Simulation summary

At the DFT (PBEsol) level, tetragonal RuNi [P4/mmm, #123] (remark: doubtful: it includes the strain energy of another functional's geometry) shows a formation energy of 0.2 eV per atom.

According to MACE-MPA-0 (machine-learned potential), orthorhombic ordered Cd₀.₅Zn₀.₅O [Cmmm, #65] has a formation energy of -1.3 eV per atom.

According to DFT (LDA), a sheet of TaMoAs2I2 [Cm] (1 layer) (remark: doubtful: it includes the strain energy of another functional's geometry) has a formation energy of -0.1 eV per atom.

According to optB88-vdW, hexagonal La₂Ru₆SiGe₃ [P6̄m2, #187] (remark: doubtful: it includes the strain energy of another functional's geometry) has a formation energy of -0.3 eV per atom.

According to MACE-MPA-0 (machine-learned potential), orthorhombic Pd₂SeO [Fmmm, #69] has a formation energy of -0.3 eV per atom.

According to PBE+D3(BJ), a two-dimensional structure of orthorhombic ordered W₀.₅Mo₀.₅Se₂ [Pmma, #51] (number of layers: 1) has a formation energy of -0.5 eV per atom.

According to SevenNet-0+D3(BJ) (machine-learned potential), ScInGeSiO7 [P1] has a formation energy of -2.5 eV per atom.

At the DFT (PBE) level, orthorhombic Au₄Ag [Immm, #71] shows a formation energy of 0.0 eV per atom.

At the optB88-vdW level, rock-salt TaC [Fm3̄m, #225] (remark: doubtful: it includes the strain energy of another functional's geometry) shows a formation energy of -0.7 eV per atom. Experiment gives it a formation enthalpy of -144.63 kJ/mol (298 K).

According to DFT (r2SCAN), orthorhombic ordered Ga₀.₅Al₀.₅N [Pmc2₁, #26] (remark: doubtful: it includes the strain energy of another functional's geometry) has a formation energy of -1.2 eV per atom.

At the MACE-MPA-0 (machine-learned potential) level, otavite (CdCO₃) [R3̄c, #167] shows a formation energy of -1.5 eV per atom. Experimentally, it has a formation enthalpy of -752.1 kJ/mol (powder, 298.15 K).

According to DFT (PBE), orthorhombic ZrPtSi [Pnma, #62] has a formation energy of -1.2 eV per atom.

At the PET-MAD-S 1.6 (machine-learned potential) level, In3Ga2P3As2 [Imm2] shows a formation energy of -0.4 eV per atom.

At the SCAN level, monoclinic IrPt₂PdSi₄ [Pm, #6] (remark: doubtful: it includes the strain energy of another functional's geometry) shows a formation energy of -0.8 eV per atom.

According to DFT (PBEsol), orthorhombic K₂Mg₂SbAs [Imma, #74] has a formation energy of -0.6 eV per atom.

At the DFT (PBE) level, monoclinic Mg₃Cd₂Be₂ZnS₈ [P2, #3] (remark: doubtful: it includes the strain energy of another functional's geometry) shows a formation energy of -1.0 eV per atom.